Computed values

Task: estimate the optB88-vdW result for a neutral Cu vacancy in MnCu4ZnAl2 (P4/mmm) (32-atom cell, from the pure elements) (remark: doubtful: it includes the strain energy of another functional's geometry).
Answer: formation enthalpy 0.7 eV

Task: estimate the DFT (r2SCAN) result for silver incorporated on the gold sublattice (AgAu) in La3Au3Sb4 (I-43d) (1 out of 12).
Answer: calculated width of the largest electronic gap close to EF 0.709 eV and calculated HOMO-LUMO energy gap ΔEHL 0.709 eV
When undoped La3Au3Sb4 (I-43d) is measured, the band gap is 0.15 eV (polycrystal, optical reflectivity).

Q: What does hybrid DFT (HSE06) give for the CaHgO2 (11-20) surface (P6_3/mmc) (t_film = 3.6 Å)?
A: The calculated Eg^dir is 4.506 eV.

Task: estimate the r2SCAN+SOC result for germanium incorporated on the indium sublattice (GeIn) in Y4InS2 (P2_1/m) (1 out of 4).
Answer: near-Fermi-level density of states (DOS, window half-width ≈ 0.4 eV) 0.593 states/eV per atom

Q: What does PET-MAD-S 1.6 (machine-learned potential) give for a neutral aluminum antisite on the hafnium site (AlHf) in Hf2AlN MAX phase (P6_3/mmc) (pure-element reservoirs, 32-atom supercell)?
A: The formation enthalpy is 2.2 eV.

Q: What does r2SCAN+rVV10 give for the NbNiGe (100) surface (Pnma) (t_film = 12.5 Å)?
A: The γ_surf is 3.0 J m⁻².

Q: What does DFT-LDA give for a neutral Ge vacancy in TaCuGe (Pnma) (24-atom cell)?
A: The near-Fermi-level density of states (DOS, window half-width ≈ 0.4 eV) is 0.375 states/eV per atom.

Q: What does vdW-DF-cx give for the MgRuCoSi (110) surface (F-43m) (t_film = 8.2 Å) (remark: doubtful: it includes the strain energy of another functional's geometry)?
A: The γ_surf is 2.1 J m⁻².

Task: estimate the MACE-MPA-0 (machine-learned potential) result for TiV3ZnAlC2 (Cm).
Answer: bulk modulus K 172 GPa

Task: estimate the DFT (PBEsol) result for the (110) surface of VW2GeSi5 (I4mm) (4.5 Å film).
Answer: γ_surf 2.3 J m⁻²

Q: What does hybrid DFT (HSE06) give for KPrTe4 (P4/nbm)?
A: The maximum spin magnetic moment on a single atom is 2.023 μ_B.

Q: What does hybrid DFT (HSE06) give for germanium incorporated on the tellurium sublattice (GeTe) in BeTe (F-43m) (1 out of 27) (remark: doubtful)?
A: The substitution energy is 3.6 eV.